tetragonal In2Te5 (indium telluride) (space group I4/m, #87) by GGA-PBEsol -> volume 33.2 Å³ per atom; vs observed: In2Te5 (C2/c): volume = 35.19 Å³/atom (diffraction)
monoclinic Cl1 Hg2 P3 (space group C2/c, #15) by GGA-PBEsol -> lattice constant a 7.858 Å, lattice constant b 8.821 Å, lattice constant c 7.583 Å, density 6.770 g/cm³, mean distance to the nearest neighbour 2.412 Å, β of the conventional cell 98.72 °; vs observed: a = 7.834, b = 8.844 Å (crystal structure refinement, on the paper's own axes)